Simulation summary

According to optB86b-vdW, a sheet of TiSnSSe3 (space group Cm) (1 layer) has a workfunction of 5.8 eV.
At the MACE-MPA-0 (machine-learned potential) level, an O_i^{×} center in ordered Mg0.5Zn0.5O (space group #160) (28 atoms per supercell, pure elements as reference) shows a formation energy E_f of 1.2 eV.
According to DFT (PBEsol), a Si_Ga center (site 2 of 3) in As1 Ga3 Sb2 (space group #36) (dopant: Si, 16.7%) has an a of 4.325 Å, a unit cell dimension b of 21.45 Å, a c-axis lattice parameter of 6.843 Å, a mean distance between the dopant and its 4 nearest neighbours of 2.562 Å and a relative change in volume per atom of -0.046 %.
At the HSE06 hybrid DFT level, NaLiTa2O6 (space group R3) (remark: doubtful: it includes the strain energy of another functional's geometry) shows an energy relative to the composition-weighted average of LiTaO3 and NaTaO3 in their R-3 forms of 9.819 meV atom⁻¹.
According to rSCAN, As1 Ga2 N1 (space group #115) has a theoretical E_gap of 0.0 eV.
At the DFT-LDA level, the wurtzite indium(III) antimonide (10-10) surface (film thickness 11.9 Å) shows an ionization potential of 4.7 eV. As measured, InSb (F-43m) has an ionisation energy of 4.77 eV.
At the DFT (PBE) level, BaSi2 (space group P4332) shows a longitudinal sound velocity vl (polycrystalline) of 4.820 km/s, a transverse acoustic velocity vT in polycrystalline form of 2.827 km/s and a Debye temperature from elastic wave velocities of 316.5 K. Experimentally, BaSi2 (Pnma) has a longitudinal speed of sound of 4.1 km/s (measured sound velocity) and a Debye temperature of 260 K.
According to DFT (PBEsol), the ordered Ge2.5Si0.5C (11-20) surface (space group #156) (film thickness 3.6 Å) has an ionization potential of 4.7 eV.
At the DFT-LDA level, a P_O center (site 4 of 4) in Mo1 O9 Re2 (space group #65) (1 of 18 replaced) (remark: doubtful: it includes the strain energy of another functional's geometry) shows a substitution energy of 7.4 eV.
At the PW91 level, the rocksalt magnesium selenide (001) surface (space group #225) (film thickness 16.3 Å) shows an ionization potential of 5.2 eV.
At the PBEsol+D3 level, ordered Mg0.2Cd0.8Se (space group #160) shows an average electron effective mass of 0.08 m₀.
At the PBE+D4 level, the As3 B2 Ga1 (110) surface (space group #36) (film thickness 5.4 Å) shows an ionization potential of 5.1 eV.
According to EAM (force field), the Ag1 Co1 (110) surface (space group #129) (film thickness 3.9 Å) has a surface energy γ of 1.4 J/m^2.
According to rVV10, an Al_Ge center (site 2 of 3) in Bi2 Ge3 Te6 (space group #8) (1 of 9 replaced) has an a of 7.504 Å, a unit cell dimension b of 4.332 Å, a c-axis lattice parameter of 21.96 Å, a mean distance between the dopant and its 3 nearest neighbours of 2.796 Å and a relative change in volume per atom of -0.510 %.
At the r2SCAN+D4 level, the As1 Ga1 In2 Sb2 (010) surface (space group #8) (film thickness 6.7 Å) shows an EA of 4.4 eV.
At the HSE06+D3(BJ) level, the trigonal tellurium (0001) surface (film thickness 9.9 Å) shows a workfunction of 4.5 eV. As measured, Te (P3121) has a work function of 4.7 eV (contact potential).
According to r2SCAN meta-GGA, Hg7 K1 Rb1 (space group #156) has an electronic DOS in a window of about ±0.4 eV centered on the Fermi energy of 0.332 states/eV per atom.
At the HSE06 hybrid DFT level, Cl1 I1 Ni1 (space group #160) shows a highest spin moment of any atom of 1.546 Bohr magnetons.
According to DFT-LDA, the Ge1 Se1 Sn2 Te2 (11-20) surface (space group #156) (film thickness 8.5 Å) (remark: doubtful: it includes the strain energy of another functional's geometry) has a surface energy γ of 0.5 J/m^2.
According to r2SCAN meta-GGA, In2 Ni3 Sb2 (space group #12) has an electronic DOS in a window of about ±0.2 eV centered on the Fermi energy of 0.458 states/eV per atom.
According to LAK, Al1 As1 Ga1 In2 Sb3 (space group #38) has an energy relative to the composition-weighted average of In2Ga2AsSb3 and In2Al2AsSb3 in their Amm2 forms of 7.516 meV atom⁻¹.
At the DFT (PBE) level, a Li_Zn center (site 4 of 8) in ordered ZnS0.875Se0.125 (space group #156) (dopant: Li, 12.5%) (remark: doubtful: the moment doesn't fit the electron count, so bands are partly filled on this k-mesh) shows a total magnetization of the cell of 0.500 Bohr magnetons and a highest spin moment of any atom of 0.290 Bohr magnetons.
At the DFT (PBEsol) level, a Pb_Ga center (site 3 of 3) in Al2 As4 Ga3 Sb1 (space group #8) (1 of 9 replaced) shows an a of 7.177 Å, a unit cell dimension b of 4.142 Å, a c-axis lattice parameter of 16.89 Å, a mean distance between the dopant and its 4 nearest neighbours of 2.739 Å and a relative change in volume per atom of 2.635 %.
At the PBE0@PBE level, an isolated sheet of ordered In0.5Ga0.5Se (space group #160) (1L) (remark: doubtful) shows an ionization potential of 6.7 eV.